## FeNiCu2 (P4mm)
EAM (force field) results
elastic tensor component C44: 83.77 GPa
Poisson's ratio (Hill): 0.333
polycrystalline longitudinal sound velocity: 4.897 km/s
transverse wave speed c_T in a polycrystalline solid: 2.448 km/s
θ_D^el: 360.9 K

## C14H18Br2At2N2 (P-1), at 4.5 GPa
PET-MAD-S 1.6 (machine-learned potential) results
atomic volume: 9.9 Å³/atom

## Li2CAs2 (I4/mmm)
GGA-PBEsol results
theoretical density: 2.219 g/cc
average nearest-neighbor distance: 2.128 Å
length of lattice vector a: 5.122 Å
c lattice constant: 10.02 Å
mean first-shell distance at the As site: 1.770 Å

## Os3Ge (Pm-3m)
MVS results
net spin moment: 0.84 μ_B/atom

## Ba7GaBi2O2 (I4/mmm)
GGA-PBEsol results
formation energy per atom: -1.38 eV per atom

## Ba2FeBiO6 (Fm-3m)
GGA-PBEsol results
remark: not the ground state
atomic volume: 14.1 Å³/atom

## Sc2In4Te3S5 (Pm)
rev-vdW-DF2 results
DOS within ~0.4 eV of E_F: 0.332 states/eV per atom

## Hf2NbTe6 (P-31m), P-31m order with 33% unlike pairs
HSE06+D3(BJ) results
remark: doubtful: it includes the strain energy of another functional's geometry
E − E(P-31m order, 67% unlike pairs): -7.009 meV per atom

## IrPd (I4_1/amd)
r2SCAN meta-GGA results
θ_D^el: 365.8 K

## rutile MgF2 (P42/mnm)
HSE06 hybrid DFT results
calculated energy gap: 9.47 eV
observed: band gap = 12.4 eV (reflectance)

## LuTeSe2O (P4/nmm)
GGA-PBEsol results
atomic volume: 21.2 Å³/atom

## MgZrCuRh (P-42m)
MACE-MPA-0 (machine-learned potential) results
formation energy per atom: -0.41 eV per atom

## Ca5Au4Cd (P4/mmm)
DFT-LDA results
remark: doubtful: it includes the strain energy of another functional's geometry
formation energy per atom: -0.69 eV per atom

## VB2F8 (C2/m)
r2SCAN+D3(BJ) results
atomic volume: 11.5 Å³/atom

## C8H16N2O8S2 (P-1), at 2 GPa
r2SCAN+D3(BJ) results
volume change: -6.765 %

## Cs3KRb2O6 (Imm2), +2.4% biaxial strain in the (001) plane, other dimensions held
N12 results
calculated energy gap: 1.91 eV

## Li2CuTaSe2S2 (Fmm2)
DFT-LDA results
electron effective mass m*: 0.52 mₑ

## Ca2Mg2SiGe (Cm)
GGA-PBEsol results
atomic volume: 22.5 Å³/atom

## C14H12Cl6Si2 (P-1), +1.5% biaxial strain in the (001) plane
r2SCAN+D3(BJ) results
remark: doubtful: two programs disagree under rVV10
electron effective mass m*: 2.43 mₑ

## Ir3Ga (Fm-3m)
r2SCAN meta-GGA results
atomic volume: 14.6 Å³/atom

## Rb2Sn2O3 (R-3m), +2.4% shear strain between [1-100] and [0001]
GGA-PBEsol results
average nearest-neighbor distance: 2.335 Å
distance from oxygen to the closest atom in its first coordination shell: 2.054 Å
longest O bond length in the first coordination shell: 2.059 Å

## Li3MgGa4 (P-4m2)
r2SCAN meta-GGA results
atomic volume: 16.1 Å³/atom

## BaRuGa6 (P4/mmm)
SG4 results
atomic volume: 19.5 Å³/atom

## LiSeO2F (P2_1/m)
SevenNet-0 (machine-learned potential) results
remark: doubtful: it relaxed to a cell whose proportions differ from the given one's by over 8%; without LO-TO splitting
ω_max(Γ): 819 cm⁻¹

## Ba3Fe2PbO9 (P-3m1)
PBEsol+SOC results
remark: not the ground state
net spin moment: 0.52 μ_B/atom

## CdMn2SSe2 (Imm2), on the lattice of CdZn2SSe2
GGA-PBEsol results
net spin moment: 1.65 μ_B/atom

## O1-nickel dioxide, +0.8% uniaxial strain along [1-100]
r2SCAN+D3(BJ) results
remark: doubtful
harmonic average of the effective mass of holes over crystal directions: 3.300 mₑ

## Rb2Au6SnGe (R3m)
DFT-LDA results
remark: doubtful: it includes the strain energy of another functional's geometry
formation energy per atom: -0.15 eV per atom

## Ni3O4 (Cmmm), +3% biaxial strain in the (001) plane, other dimensions held
MS-PBEl results
DOS within ~0.2 eV of E_F: 0.752 states/eV per atom

## VTi2Si2C5 (P3m1), +3% biaxial strain in the (11-20) plane, other dimensions held
GGA-PBEsol results
average nearest-neighbor distance: 1.959 Å
distance from vanadium to the closest atom in its first coordination shell: 1.970 Å
longest V bond length in the first coordination shell: 1.996 Å

## CH6N3O4Re (P-1), at 6 GPa
r2SCAN+rVV10 results
median optical transition energy E_med: 8.100 eV

## CuAg3Mo2Te8 (F222)
CAM-B3LYP results
calculated energy gap: 2.74 eV